DFT results

- eta-Mn3N2 (I4/mmm), -0.8% uniaxial strain along [001]: r2SCAN+rVV10 net magnetic moment 0.00 μB per atom
- lanthanum cobalt indium boride (LaCo2In2B) (P4/mmm, No. 123): HSE06 net magnetic moment 0.44 μB per atom
- Ca-Fe-Al compound CaFe2Al3 (P4/mmm, No. 123): HSE06 net magnetic moment 0.85 μB per atom
- stannite SnCoCu2Se4: sX-LDA net magnetic moment 0.00 μB per atom
- Ce2O2Se (P-3m1, No. 164), in the Ce2O2S lattice: r2SCAN (remark: doubtful: the cell isn't fully relaxed) net magnetic moment 0.40 μB per atom
- W-Co-Al compound WCo4Al3 (I4/mmm, No. 139), in the WRu4Al3 lattice: r2SCAN net magnetic moment 0.40 μB per atom
- Sc2NbVO7 (Cm): AM05+U net magnetic moment 0.18 μB per atom
- ScCo3B (Pm-3m): r2SCAN net magnetic moment 0.22 μB per atom
- ZrV3S5Te3 (P3m1, No. 156): LDA net magnetic moment 0.25 μB per atom
- calcium chromium manganese phosphide (CaCrMnP2) (I-4m2, No. 119): r2SCAN (remark: doubtful: it relaxed to a cell whose proportions differ from the given one's by over 8%) net magnetic moment 0.89 μB per atom
- titanium aluminum germanide (TiAlGe) (P-62m, No. 189), in the ScAlGe lattice: r2SCAN net magnetic moment 0.23 μB per atom
- Mn-Rh-Al compound MnRh2Al3 (P4/mmm, No. 123), under biaxial strain of -0.75% in the (001) plane: PBEsol+SOC net magnetic moment 0.38 μB per atom
- RuCo2Ni2 (R-3m): LDA net magnetic moment 0.78 μB per atom
- potassium ruthenium fluoride (KRuF6) (P312, No. 149): PBEsol net magnetic moment 0.38 μB per atom
- Fe-Pb-Sn compound Fe3PbSn2 (P6/mmm, No. 191): r2SCAN (remark: not the ground state) net magnetic moment 1.23 μB per atom
- Mn2LaGe2N (Cmmm, No. 65): optB86b-vdW net magnetic moment 0.00 μB per atom
- sodium terbium oxide (NaTbO2) (I4_1/amd, No. 141): PBEsol+SOC net magnetic moment 1.48 μB per atom
- B20 MnGe: LDA net magnetic moment 1.06 μB per atom [lab value: saturation moment per atom 1 μB (cubic B20 (FeSi type), ceramic, high-field magnetisation)]
- Hf4CoPd (P4/mmm): HSE06 net magnetic moment 0.10 μB per atom
- V-Ag-Pd compound V2AgPd5 (I4/mmm, No. 139), in the V2NiPd5 lattice: vdW-DF2 net magnetic moment 0.44 μB per atom
- Hf-Mn-Ru compound HfMnRu2 (P4/mmm, No. 123): optB88-vdW+SOC net magnetic moment 0.84 μB per atom
- cerium iridium cobalt oxide (CeIrCoO6) (P312, No. 149): PBEsol+SOC (remark: doubtful) net magnetic moment 0.10 μB per atom
- nickel zinc silicide (Ni3Zn3Si) (R-3m, No. 166), in the Ni3Zn3Ga lattice: r2SCAN net magnetic moment 0.00 μB per atom
- fct PtCo, uniaxially strained by +2.4% along [110]: r2SCAN net magnetic moment 1.23 μB per atom [lab value: unstrained PtCo (P4/mmm): net moment 1.2 μB/atom]
- ZrFe5 (F-43m): r2SCAN+rVV10 net magnetic moment 1.95 μB per atom
- Ta-Ti-Mn compound TaTiMn4 (F-43m, No. 216): AM05 net magnetic moment 0.32 μB per atom
- zinc rhodium fluoride (ZnRhF6) (R-3, No. 148): HSE06 net magnetic moment 0.12 μB per atom
- Sr2Cr3As2O2 (I-4m2): r2SCAN net magnetic moment 0.36 μB per atom
- Co-Al compound Co3Al (I4/mmm, No. 139): HSEsol net magnetic moment 1.30 μB per atom
- CoPdNi2N (P4/mmm): HSE06 net magnetic moment 0.79 μB per atom
- hafnium cobalt nickel silicide (HfCoNiSi2) (I-4m2, No. 119): GAM net magnetic moment 0.12 μB per atom
- Co-Ni-Mn compound CoNiMn2 (P4/mmm, No. 123): r2SCAN+rVV10 net magnetic moment 2.26 μB per atom